DFT results

With r2SCAN meta-GGA, we obtain for the (110) surface of tetragonal Ta5Mo4 in I4/mmm, no. 139 (13.6 Å thick film) a vacuum work function of 4.8 eV. Calculations on Ge substituting for Bi (9-fold site) in Sr2Bi3 in C2/m (1 in 15) with HSE06 hybrid DFT (remark: doubtful: it includes the strain energy of another functional's geometry) yield a substitutional energy of 0.7 eV. With SevenNet-l3i5 (machine-learned potential), we obtain for monoclinic ordered Hf2.5Zr0.5C2N in C2/m, no. 12 a G_Hill of 142.1 GPa, a Hill-averaged Young's modulus of 355.2 GPa, a highest zone-center phonon frequency of the computed cell of 684.0 cm-1, an enthalpy of mixing ΔH_mix from the P-3m1 end members Zr3C2N and Hf3C2N of 1.492 meV per atom, a Poisson's ratio (Voigt–Reuss–Hill average) of 0.250 and a longitudinal sound velocity vl (polycrystalline) of 6.011 km/s. Calculations on the neutral point defect Vac_Si in tetragonal Co9B2Si4 in I-42m, no. 121 (30-atom host supercell) with r2SCAN meta-GGA yield a DOS within ~0.4 eV of EF of 0.569 states/eV per atom, a spin polarization near the Fermi level of -35.88 %, a total magnetization of the cell of 16.25 μ_B and a highest spin magnetic moment among all atomic sites of 1.516 μ_B. Calculations on the neutral point defect S_Sn (next to 2 Se and 4 Te) in monoclinic ordered SnS0.5Se0.5Te in C2/m, no. 12 (relative to the pure elements, supercell of 36 atoms) with r2SCAN+SOC (remark: doubtful: it includes the strain energy of another functional's geometry) yield a defect formation enthalpy ΔHf of 1.8 eV. Experiment gives Cd0.25Zn0.75O (alloy, P63mc) a band gap of 2.46 eV (film, near-band-edge luminescence). With GGA-PBEsol, we obtain for the (100) surface of tetragonal ordered Cd0.25Zn0.75O in I-42m, no. 121 (4.7 Å thick film) a computed minimum direct band gap of 0.304 eV. With r2SCAN+SOC, we obtain for monoclinic Sc2W2C3 in C2/m, no. 12 (remark: doubtful: it includes the strain energy of another functional's geometry) a formation enthalpy of -0.6 eV/atom. With GGA-PBEsol, we obtain for Zn substituting for Pd (site 2 of 3) in IrPd5 in P-6m2 (1 in 45) a DOS within ~0.4 eV of EF of 1.642 states/eV per atom. Calculations on the neutral point defect Pt_i in tetragonal La2Pt3InGa4 in P-4m2, no. 115 (relative to the pure elements, supercell of 30 atoms) with GGA-PBEsol yield a defect formation enthalpy ΔHf of 0.6 eV. With MS-PBEl, we obtain for Ga2SiSe in I-42d a hole effective mass (harmonic mean over directions) of 0.195 m0. Calculations on a neutral Fe vacancy in Y2Fe2CSi2 in C2/m (28-atom cell, from the pure elements) with r2SCAN meta-GGA yield a defect formation enthalpy ΔHf of 2.6 eV. Calculations on the neutral point defect Ni_Zr (10-fold site) in orthorhombic Zr3Ni4Sb2As2 in Fmm2, no. 42 (33-atom host supercell) with r2SCAN meta-GGA (remark: doubtful: the moment doesn't fit the electron count, so bands are partly filled on this k-mesh) yield a computed HOMO-LUMO energy gap ΔEHL of 0.000 eV. Calculations on the (001) surface of NaFeGe2O6 in C2/c (5.3 Å film) with r2SCAN+rVV10 (remark: not the ground state) yield an electron affinity of 5.7 eV. Calculations on the (11-20) surface of hexagonal KScO2 in P63/mmc, no. 194 (4.8 Å thick film) with GGA-PBEsol yield an electron affinity of 1.2 eV. Calculations on the (101) surface of CoCuSn4 in P4/mmm (14.4 Å film) with r2SCAN meta-GGA yield a mean nearest-neighbour (NN) spacing of 2.657 Å, a slab thickness between the outermost nuclei of 12.81 Å and a shortest interatomic contact of 2.541 Å. With N12-SX, we obtain for the (010) surface of Cd2Zn3Se2Te3 in Cm (6.4 Å film) an electron affinity of 3.2 eV.